First-principles data

| compound | symmetry | system | theory | remark | result | experiment |
|---|---|---|---|---|---|---|
| monoclinic CoNiAl2 | No. 4 | (001) face, 18.3 Å slab | r2SCAN | - | average nearest-neighbor distance 2.369 Å; film thickness t from the outermost nuclear positions 17.45 Å; minimum atomic pair distance r_min 2.326 Å | - |
| monoclinic MgCd2C3N6 | No. 12 | - | PBEsol | - | calculated density 4.149 g/cm³; average nearest-neighbor distance 1.502 Å; lattice parameter a 5.957 Å; b lattice parameter 10.31 Å; c 5.195 Å; angle between the a and c axes of the conventional cell 112.2 deg | - |
| orthorhombic ordered Si0.5Ge0.5O2 | No. 65 | neutral germanium-on-silicon antisite defect, supercell of 24 atoms | PBE | - | mean outward relaxation of the nearest neighbours around the defect 0.070 Å; largest atomic shift in the host crystal 0.086 Å | - |
| tetragonal NbCrC | No. 129 | - | PBEsol | - | average volume per atom 11.3 Å³ per atom | - |
| rhombohedral Li8HfO6 | No. 148 | - | WC | doubtful: it includes the strain energy of another functional's geometry | formation energy from the elements -2.29 eV atom⁻¹ | - |
| monoclinic Sn4Hf3GeN8 | No. 6 | - | optB88-vdW | - | average volume per atom 16.7 Å³ per atom | - |
| hexagonal In2SbI | No. 186 | isolated sheet, 2 ML | PBE+D3(BJ) | doubtful | ionization energy 4.38 eV | - |
| orthorhombic ordered Sn0.25Si0.75O2 | No. 71 | bismuth replacing tin, sublattice concentration 1/4 | PBEsol | - | substitution energy 4.52 eV | - |
| orthorhombic MnZnF2Cl2 | No. 65 | (100) face, 10.2 Å slab | PBEsol | - | ionization energy 5.96 eV | - |
| titanium nitride (TiN) | - | (001) face, 6.3 Å slab | LDA | - | E_surf 1.68 J/m² | - |
| beta-AlPt | - | (110) face, 8.7 Å slab | MACE-MPA-0 (machine-learned potential) | - | E_surf 0.84 J/m² | - |
| wurtzite ZnS | P63mc | - | HSE06@PBE | - | calculated E_gap 3.20 eV | band gap = 3.91 eV (2H, 2 K, gap at Gamma) |
| tetragonal cesium hexachlorostannate (Cs2SnCl6) | No. 139 | - | r2SCAN | - | average volume per atom 32.0 Å³ per atom | Cs2SnCl6 (Fm-3m): volume = 30.77 Å³/atom (diffraction) |
| CoSi | - | (001) film, about 9 Å thick, with Ru for the outermost Co | PBEsol | - | average nearest-neighbor distance 2.300 Å; thickness between the outermost atoms 7.649 Å; substituent–host NN distance in the slab 2.352 Å | - |
| trigonal ordered Mg0.5Cd0.5Te | No. 156 | (11-20) face, 6.9 Å slab | HSE06@PBE | - | ionization energy 6.05 eV | - |
| tetragonal Ba3HfNb2O9 | No. 123 | neutral oxygen monovacancy (site 4 of 4), supercell of 30 atoms | r2SCAN | - | mean outward relaxation of the nearest neighbours around the defect 0.026 Å; largest atomic shift in the host crystal 0.026 Å | - |
| orthorhombic PtNiGeSi | No. 26 | - | PBEsol | - | electronic DOS in a window of about ±0.2 eV centered on the Fermi energy 0.239 states/eV per atom | - |
| trigonal In3As2Sb | No. 156 | tin replacing antimony, sublattice concentration 1/4 | PBE | doubtful: the moment doesn't fit the electron count, so bands are partly filled on this k-mesh | total magnetic moment per cell 0.656 μ_B; largest on-site spin moment 0.234 μ_B | - |
| Mn3Fe4 | R-3m | - | MEAM (force field) | - | C44 64.50 GPa; Hill-averaged Poisson ratio 0.287 | - |
| monoclinic Li4PH | No. 15 | carbon replacing phosphorus, sublattice concentration 1/4 | PBEsol | - | lattice parameter a 7.666 Å; b lattice parameter 11.57 Å; c 5.538 Å; doped-site bond distance d_avg, averaged over the 8 nearest neighbours 2.221 Å; ΔV/V (per-atom volumes) -8.467 % | - |
| Ti3CN2 | P-3m1 | - | PET-MAD-S 1.6 (machine-learned potential) | without LO-TO splitting | top zone-centre optical mode 609 1/cm | - |
| rhombohedral GeSe | R3m | sheet, 1 layer | rev-vdW-DF2 | - | average nearest-neighbor distance 2.557 Å; thickness between the outermost atoms 1.454 Å; lattice parameter a 3.642 Å | - |
| MgCdS2 | R3m | - | PBEsol | - | calculated largest gap near EF 1.832 eV; calculated highest occupied to lowest unoccupied eigenvalue gap 1.832 eV | - |
| orthorhombic ordered Ge0.25Si0.75O2 | No. 65 | - | PBE+D3 | - | calculated largest gap near EF 3.399 eV; calculated highest occupied to lowest unoccupied eigenvalue gap 3.399 eV | - |